We ran DFT-PBEsol on dipotassium ditelluride (Pbam) ((001) plane strained biaxially by -2.4%, remaining dimensions unchanged) (remark: doubtful) and found that its mean electronic dielectric constant ε$_∞$ is 9.132 and its orientationally averaged refractive index in the long-wavelength limit is 3.022.

We ran MACE-MPA-0 (machine-learned potential) on cubic sodium sulfide and found that its mean atomic volume is 23.7 Å3/atom. In the lab, it shows a volume of 23.39 Å³/atom (diffraction).

When MoSi2-type Ti2Pd (I4/mmm) (-0.75% uniaxial strain along [100]) is calculated with DFT-PBEsol, the frequency of the lowest Γ-point optical mode (negative values denote imaginary frequencies) is 157.9 cm^-1.

When Nb4AsP3 (C2) is calculated with DFT-HSE06, the calculated energy band gap is 0.00 eV.